Calculated properties

Q: What does PBE give for ordered Ge0.5Si0.5O2 (No. 65)?
A: The calculated band gap is 2.43 eV.

Q: What does PBE0@PBE give for a (010)-oriented double perovskite Sr2ZnWO6 surface (No. 14) (slab thickness = 8.4 Å)?
A: The calculated band gap is 4.89 eV.

Q: What does LDA give for a thin (110)-oriented layer of TiFe (with a thickness of about 8 Å)?
A: The calculated band gap is 0.00 eV.

Task: estimate the LDA result for CoCuAl3 (No. 156).
Answer: calculated band gap 0.00 eV

Task: estimate the PBEsol result for a (111)-oriented Au surface (slab thickness = 12.0 Å).
Answer: calculated band gap 0.00 eV
As measured, bulk Au (Fm-3m) has a band gap of 0 eV (a metal, no gap).

Q: What does vdW-DF-cx give for cubic ScN?
A: The calculated band gap is 0.00 eV.
As measured, it has a band gap of 0.9 eV.

Q: What does HSE06@PBE give for the (10-10) surface of 4H-SiC (P63mc) (10.7 Å film, hydrogen-capped)?
A: The calculated band gap is 3.57 eV.
Experimentally, bulk SiC (4H, P63mc) has a band gap of 3.23 eV (approximate).

Task: estimate the PBE result for a thin (001)-oriented layer of VB (thickness ≈ 9 Å, Ta substituted for the outermost V).
Answer: calculated band gap 0.00 eV